Calculated properties

[r²SCAN+rVV10] MnPSe3 (C2/m): shear modulus = 16.9 GPa, Young's modulus = 42.4 GPa, Poisson ratio = 0.26, density = 4.54 g/cm³, hydrostatic bulk modulus = 24.6 GPa, universal anisotropy index = 3.6; vs experiment: MnPSe3 (R-3): bulk modulus = 35 GPa (powder, high-pressure XRD equation of state)
[r²SCAN+rVV10] Ag2SnTeS2 (Cmc21): shear modulus = 11.5 GPa, Young's modulus = 32.0 GPa, Poisson ratio = 0.40, density = 5.45 g/cm³, hydrostatic bulk modulus = 50.7 GPa, universal anisotropy index = 0.29